Calculated properties

crystal & space group & functional & remark & result & experimental value \\
\hline
β-Ga2O3 & C2/m, No. 12 & r2SCAN+D4 & - & static dielectric constant ε0 10.9 & static permittivity 10 (approximate) \\
ThSi2-type BaGe2 & - & r2SCAN0 & - & calculated Eg 0.00 eV & BaGe2 (orthorhombic, Pnma): band gap 1.0 eV \\
trigonal Pd1 Te2 & P-3m1, No. 164 & rVV10 & - & volume 26.2 Å3/atom & volume 23.90 Å³/atom (113 K, diffraction) \\
tetragonal Ag1 Zr2 & I4/mmm, No. 139 & r2SCAN meta-GGA & - & lattice parameter a 3.262 Å; lattice constant c 12.020 Å & a = 3.246, c = 12.004 Å (X-ray powder diffraction) \\
θ-CuAl2 & I4/mcm & BEEF-vdW & - & shear modulus of a randomly oriented polycrystal 37.5 GPa; polycrystalline elastic modulus E 99.6 GPa; ν (polycrystalline) 0.329; elastic stiffness constant C11 168 GPa; elastic stiffness constant C12 67.7 GPa; elastic stiffness constant C13 54.3 GPa & shear modulus 41.4 GPa (4.2 K, ultrasonic pulse-echo), Young's modulus 103 GPa, Poisson's ratio 0.34 \\
filled skutterudite CaFe4Sb12 & - & MS2 & - & volume 22.4 Å3/atom & - \\
chalcopyrite CuGaSe2 & - & optB86b-vdW & - & lattice parameter a 5.635 Å; lattice constant c 11.179 Å & a = 5.61 Å (298 K) \\
cubic Cd1 O1 & Fm-3m, No. 225 & PBE0 & without LO-TO splitting & highest phonon wavenumber at q = 0 (without LO–TO splitting) 250 1/cm & highest zone-centre phonon 262 cm⁻¹ (rocksalt, infrared measurements) \\